Computed values

CdCu₂SiS₄ [I4̄2m, no. 121]
functional: r²SCAN
K_0: 82 GPa

RbNi₂GeO₇As [R3̄, no. 148]
functional: r2SCAN+U+rVV10
K_0: 98 GPa

TiCl4 [P21/c]
functional: r2SCAN+U
K_0: 4 GPa

lanthanum yttrium gallium oxide (La₃Y₂Ga₃O₁₂) [Ia3̄d, no. 230]
functional: r²SCAN
K_0: 141 GPa

TlIO₇Se [P2₁, no. 4]
functional: r2SCAN+rVV10
K_0: 31 GPa

SrCu7Mn4Ge4PSe15 [P1]
functional: r²SCAN
K_0: 56 GPa

Lu₄Si₉O₃N₁₄ [Cm, no. 8]
functional: r²SCAN
K_0: 178 GPa

cupric chromate [P1̄, no. 2]
functional: r2SCAN+U+rVV10
K_0: 47 GPa

LiBe2BO4 [Pc]
functional: r²SCAN
K_0: 198 GPa

cobalt silicide (CoSi₄) [R3̄m, no. 166]
functional: r²SCAN
K_0: 132 GPa

Ta-Ni-In-Ga compound Ta₄Ni₄In₃Ga [P4̄3m, no. 215]
functional: PBEsol
K_0: 167 GPa

discandium carbide [P3̄m1, no. 164]
functional: r²SCAN
K_0: 82 GPa

Sc-Ta-Fe compound Sc₃TaFe₈ [P4̄m2, no. 115]
functional: r²SCAN
K_0: 139 GPa

lithium magnesium cobalt fluoride (LiMg₄CoF₁₂) [P2₁2₁2, no. 18]
functional: r²SCAN
K_0: 91 GPa

SnGeO₃ [R3̄, no. 148]
functional: r2SCAN+rVV10
K_0: 48 GPa

Pd22Se3 [C222]
functional: r²SCAN
K_0: 107 GPa

Al₄ScRbCSe₆ [F4̄3m, no. 216]
functional: r2SCAN+rVV10
K_0: 74 GPa

Ga₂CdSiAs₄ [I4̄2m, no. 121]
functional: r2SCAN+rVV10
K_0: 72 GPa

sillenite-type bismuth silicon oxide
functional: r²SCAN
K_0: 63 GPa
experiment: bulk modulus 63 GPa (powder, synchrotron X-ray diffraction under pressure)

Pr₄Ca₃C₂Br₁₀ [C2/m, no. 12]
functional: r2SCAN+rVV10
K_0: 23 GPa

Ni2AuSn4 [R-3m]
functional: r²SCAN
K_0: 101 GPa

WOsIr2 [Pmmn]
functional: r²SCAN
K_0: 389 GPa

Co-W-Ga compound Co₂WGa [Fm3̄m, no. 225]
functional: r²SCAN
K_0: 238 GPa

bismuth orthovanadate [I4₁/acd, no. 142]
functional: PBEsol
K_0: 82 GPa
experiment: BiVO4 (C2/c): bulk modulus 150 GPa

SrYScO4 [Pnma]
functional: r²SCAN
K_0: 140 GPa

magnesium ruthenium tungsten oxide (Mg₃RuW₄O₁₆) [P1̄, no. 2]
functional: r2SCAN+U
K_0: 164 GPa

barium ruthenium trioxide [P321, no. 150]
functional: r²SCAN
K_0: 82 GPa

Nb-Ir compound Nb₃Ir₅ [Amm2, no. 38]
functional: r²SCAN
K_0: 293 GPa

copper(II) metavanadate [P1̄, no. 2]
functional: r2SCAN+U
K_0: 43 GPa

Al2SnS4 [Pccn]
functional: r2SCAN+rVV10
K_0: 28 GPa

Cs5Cd4As2Te2I3 [P4/mmm]
functional: r²SCAN
K_0: 18 GPa

MgTe₂O₅ [Pbcn, no. 60]
functional: r²SCAN
K_0: 65 GPa